DFT results

crystal	space group	case	measured	theory	mean atomic volume [Å³/atom]
NiFe	R-3m	+1.5% biaxial strain in the (0001) plane	unstrained NiFe (P4/mmm): volume = 11.49 Å³/atom (diffraction)	PET-OMat-S (machine-learned potential)	11.5